Calculated properties

| formula | space group | system | theory | remark | result | expt. |
|---|---|---|---|---|---|---|
| orthorhombic Ni<sub>3</sub>Er<sub>4</sub>Si | Pmm2 | - | DFT (r2SCAN) | 4f moments left out | magnetic moment per atom 0.00 Bohr magnetons per atom | - |
| chalcopyrite copper gallium sulfide | I-42d | - | hybrid DFT (HSE06) | - | calculated minimum direct band gap 2.20 eV | band gap = 2.33 eV |
| orthorhombic ordered Mg<sub>0.5</sub>Cd<sub>0.5</sub>S | Pmn2<sub>1</sub> | - | r2SCAN+rVV10 | - | enthalpy of formation -1.21 eV atom⁻¹ | - |
| monoclinic ZrNa<sub>2</sub>Se<sub>3</sub> | C2/m | gap: HSE06, wavelength: 589, thickness: 500 | r2SCAN with independent particles and HSE06's gap, at long wavelengths | - | n(0) (IPA) 2.585; Δn(ω→0) in the IPA 0.186 | - |
| orthorhombic GaPtSr<sub>2</sub> | Amm2 | - | DFT (r2SCAN) | - | enthalpy of formation -0.74 eV atom⁻¹ | - |
| PdSnF6 | R-3 | - | hybrid DFT (HSE06) | - | calculated minimum direct band gap 4.25 eV | - |
| trigonal Hf<sub>3</sub>Y<sub>2</sub>N<sub>4</sub> | P-3m1 | - | Meep, on r2SCAN | - | wire-grid PER at 365 nm 10.5 dB; WGP transmittance at 365 nm 71 % | - |
| Zr5CSb3 | P63/mcm | - | DFT (r2SCAN) | - | rigidity modulus 67 GPa; E 171 GPa | - |
| cubic PbSc<sub>3</sub>O | Pm-3m | - | r2SCAN+rVV10 | - | bulk modulus K 106 GPa | - |
| cubic ordered Mg<sub>0.75</sub>Cd<sub>0.25</sub>Se (110) | P-43m | - | r2SCAN+rVV10 | - | γ<sub>surf</sub> 0.60 J m⁻² | - |
| hexagonal Pd<sub>2</sub>Ge (30-32) | P-62m | - | DFT (r2SCAN) | - | work function 4.65 eV | - |
| Cd3CrO6 | P-1 | - | r2SCAN+rVV10 | - | volume per atom 13.2 Å^3/atom | - |
| tetragonal Nb<sub>2</sub>TaO<sub>6</sub> | P4<sub>2</sub>/mnm | - | hybrid DFT (HSE06) | - | enthalpy of formation -2.67 eV atom⁻¹ | - |
| monoclinic Cu<sub>2</sub>CaSi | P2<sub>1</sub>/c | - | DFT (r2SCAN) | - | bulk modulus K 88 GPa | - |
| tetragonal TiZr<sub>3</sub>Ba<sub>4</sub>O<sub>12</sub> | P4/mmm | - | DFT (r2SCAN) | - | magnetic moment per atom 0.00 Bohr magnetons per atom | - |
| hexagonal Bi<sub>2</sub>MnZr<sub>6</sub> | P-62m | - | DFT (r2SCAN) | - | average interband ε<sub>2</sub> from 800 to 2500 nm 36.3; spectrally averaged (700–1350 nm) volume-normalised absorption of a small nanosphere in water 4.6 μm² per μm³; spectrally averaged (400–700 nm) volume-normalised absorption of a small nanosphere in water 14.1 μm² per μm³ | - |
| monoclinic SnAg<sub>3</sub>P<sub>7</sub> | P2<sub>1</sub>/m | - | Boltzmann equation in the hybrid HSE06 | - | relative coherence contribution to the lattice thermal conductivity at 300 K (BTE, HSE06) 3.91 %; lattice thermal conductivity anisotropy κ<sub>max</sub>/κ<sub>min</sub> at 300 K (HSE06) 1.23; smallest eigenvalue of the HSE06 κ<sub>l</sub> tensor at 300 K 2.49 W/m-K; mean phonon Γ/ω (HSE06, 300 K) 1.5 %; average κ<sub>L</sub> at 300 K (HSE06, BTE) 2.71 W/m-K | thermal conductivity = 1.5 W/(m K) (polycrystal, 295 K, less the electrons' part, lattice part of the measured thermal conductivity) |
| monoclinic lithium metaarsenate | C2/c | start: r²SCAN, carriers: holes | G0W0 from r2SCAN, with spin-orbit coupling where it matters, at 300 K | - | hole DOS effective mass (G0W0) 6.28 mₑ | - |
| tetragonal Al<sub>2</sub>Co<sub>3</sub>Fe | P4/mmm | - | phonons alone in PBEsol, with the spins held in order, at 300 K | - | phonon-limited electrical resistivity at 300 K 5.76 micro-ohm cm | - |
| rhombohedral BeNi<sub>3</sub>Sc<sub>2</sub> | R-3m | - | DFT (r2SCAN) | - | bulk modulus K 139 GPa | - |
| tetragonal SrSnO3 | I4/mcm | - | DFT (r2SCAN) | - | enthalpy of formation -2.48 eV atom⁻¹ | - |
| Zr3Co3In | Cmcm | - | DFT (r2SCAN) | - | calculated band gap 0.00 eV | - |
| rhombohedral IrMgF<sub>6</sub> | R-3 | - | DFT (r2SCAN) | - | volume per atom 12.5 Å^3/atom | - |
| tetragonal Zn<sub>2</sub>GeS<sub>4</sub> (112) | I-4 | - | DFT (r2SCAN) | - | γ<sub>surf</sub> 0.57 J m⁻² | - |
| orthorhombic TiBi<sub>2</sub>O<sub>5</sub> | Cmc2<sub>1</sub> | compare: mixture | DFT (PBEsol) | - | V<sub>0</sub> (PBEsol) 15.09 Å^3/atom; formation energy calculated with the PBEsol functional -1.971 eV atom⁻¹ | - |
| tetragonal Co<sub>7</sub>Fe<sub>3</sub> | P4/mmm | - | DFT (r2SCAN) | - | rigidity modulus 114 GPa; E 288 GPa | - |
| Sr2GaGeP | P21/m | - | DFT (r2SCAN) | - | magnetic moment per atom 0.00 Bohr magnetons per atom | - |
| monoclinic niobium tetrachloride | C2/m | - | r2SCAN+rVV10 | - | calculated band gap 1.22 eV | - |
| tetragonal zirconium silicon selenide (001) | P4/nmm | - | DFT (r2SCAN) | - | work function 4.85 eV | - |
| Gd2W2O9 | P21/c | - | DFT (r2SCAN) | the magnetic order is undecided | largest atomic magnetic moment 6.87 μB; net magnetization 0.00 T; ferromagnetic stabilization energy relative to the lowest competing magnetic order -1 meV per magnetic atom | - |
| orthorhombic KCsSe<sub>3</sub> | Cmc2<sub>1</sub> | bands: hse06, direction: fastest, kelvin: 300, field: 58, length: 50 | ensemble Monte Carlo (on r2SCAN's valleys corrected by HSE06) | - | Monte Carlo electron mobility along the field 66 cm² V⁻¹ s⁻¹ | - |
| maximum microcline (AlKSi<sub>3</sub>O<sub>8</sub>) | - | - | DFT (r2SCAN) | - | BTE-calculated LTC along the a axis at 300 K using r2SCAN 2.37 W/m-K; κ<sub>ph</sub>(300 K) parallel to b from the Peierls–Boltzmann equation at the r²SCAN level 2.48 W/m-K; c-axis lattice thermal conductivity at 300 K from the Boltzmann transport equation with r2SCAN 2.14 W/m-K; κ-weighted median phonon MFP (r2SCAN, BTE, 300 K) 3.2 nm; r2SCAN-BTE orientationally averaged lattice thermal conductivity at 300 K in the isotopically pure limit 2.20 W/m-K; four-phonon scattering rate of heat-carrying phonons normalized to their total rate at 300 K (Boltzmann equation, r2SCAN functional) 27.4 % | thermal conductivity = 2.42 W/(m K) (microcline, 295 K), thermal conductivity = 2.41 W/(m K) (microcline, 298 K) |